DFT results

TlCdI3 (space group Pnma)
functional: HSEsol
calculated direct band gap: 2.92 eV
calculated Eg^SOC: 2.55 eV
volumetric mass density: 6.50 g/cc
E_compound − E_competing phases: 3 meV per atom

CoRhF6 (space group P-1)
functional: r2SCAN+U
volumetric mass density: 4.69 g/cc
E_compound − E_competing phases: -1 meV per atom

CsSmSe2 (space group R-3m)
functional: r2SCAN
volumetric mass density: 5.39 g/cc
E_compound − E_competing phases: -87 meV per atom

SrCu2O4 (space group Fmmm)
functional: r2SCAN
volumetric mass density: 4.75 g/cc
E_compound − E_competing phases: 24 meV per atom
cohesive energy Ec: 4.44 eV per atom

Sc3Co2NiC3 (space group Cccm)
functional: r2SCAN
maximum magnetic moment on an individual atom: 1.14 Bohr magnetons
volume magnetization μ0M: 0.00 T
Fermi-level spin polarization magnitude: 0.0 %
ferromagnetic stabilization energy relative to the lowest competing magnetic order: -32 meV per magnetic atom

1T-MnO2 (space group P-3m1)
functional: r2SCAN+rVV10
E_compound − E_competing phases: 91 meV per atom

Cs2IBr (space group R-3m)
functional: r2SCAN
net spin moment: 0.00 μ_B/atom

Cs2LiScBr6 (space group P-3m1)
functional: HSE06
calculated direct band gap: 4.50 eV

M'-YTaO4 (space group P2/c)
functional: HSE06
calculated direct band gap: 6.10 eV
experimental value: YTaO4 (C2/c): band gap 5.0 eV (transmittance)

LiEuTe (space group Pnma)
functional: PBE
volume: 26.4 Å³/atom

IrTaTe4 (space group C2/m)
functional: r2SCAN+rVV10
net spin moment: 0.00 μ_B/atom

Mg3Fe2H14 (space group P-4m2)
functional: r2SCAN
E_f: -0.16 eV per atom

NdTl2 (space group Imma)
functional: PBE
remark: 4f levels left out
calculated energy band gap: 0.00 eV

Fe3O2(SO4)2 (space group P-1)
functional: r2SCAN
volume: 11.4 Å³/atom

Na2Ag2SnO4 (space group C2/m)
functional: r2SCAN
E_f: -1.19 eV per atom

SnSe (space group R3m)
functional: HSE06
calculated direct band gap: 0.19 eV
experimental value: SnSe (orthorhombic, Pnma): smallest direct gap 1.2 eV (300 K)

Na5P3O10 (space group C2/c)
functional: r2SCAN
shear modulus: 24.2 GPa
Young modulus: 62 GPa

orthorhombic-II ZrO2
functional: PBE
incompressibility: 208 GPa
experimental value: bulk modulus 332 GPa (cotunnite)

LiLu2AuO4 (space group R3m)
functional: HSE06
volume: 14.2 Å³/atom

Cs6AlSb3 (space group P63/m)
functional: PBE
net spin moment: 0.00 μ_B/atom

KNiTaS3 (space group Cmcm)
functional: PBE
volumetric mass density: 5.17 g/cc
E_compound − E_competing phases: 5 meV per atom
cohesive energy Ec: 4.82 eV per atom
DOS at the Fermi level: 0.29 per eV per atom

α-rhombohedral B
functional: PBE
shear modulus: 200 GPa
Young modulus: 457 GPa
experimental value: B (phase not stated): shear modulus 203 GPa, Young's modulus 441 GPa (approximate)

ReNi (space group Pmma)
functional: PBE
shear modulus: 103.3 GPa
Young modulus: 277 GPa

Rb13Fe4O17 (space group P-1)
functional: HSE06
bandgap calculated with the HSE06 hybrid functional: 1.89 eV